Task: estimate the DFT-PBEsol result for monoclinic BPd5 (P2_1/c, No. 14).
Answer: volume per atom 13 Å^3/atom

Task: estimate the r2SCAN+rVV10 result for tetragonal Ga6Y (P4/nbm, No. 125).
Answer: volume per atom 19 Å^3/atom
Experimentally, it has a volume of 19.07 Å³/atom (diffraction).

Q: What does DFT-r2SCAN give for monoclinic Pt3SiY4 (P2_1/m, No. 11)?
A: The volume per atom is 22 Å^3/atom.

Q: What does r2SCAN+U give for Sr16BiSc7W8O48 (P-1)?
A: The volume per atom is 13 Å^3/atom.

Task: estimate the DFT-HSE06 result for monoclinic As3Ca (C2/m, No. 12).
Answer: volume per atom 24 Å^3/atom
As measured, As3Ca (P-1) has a volume of 22.86 Å³/atom (diffraction).

Q: What does DFT-r2SCAN give for Cu6SnO8 (Fm-3m)?
A: The volume per atom is 13 Å^3/atom.

Q: What does revTPSS give for hexagonal NTa (P-62m, No. 189)?
A: The volume per atom is 11 Å^3/atom.
When it is measured, the volume is 11.34 Å³/atom (diffraction).

Task: estimate the r2SCANh result for tetragonal PtS.
Answer: volume per atom 19 Å^3/atom
In the lab, it shows a volume of 18.36 Å³/atom (diffraction).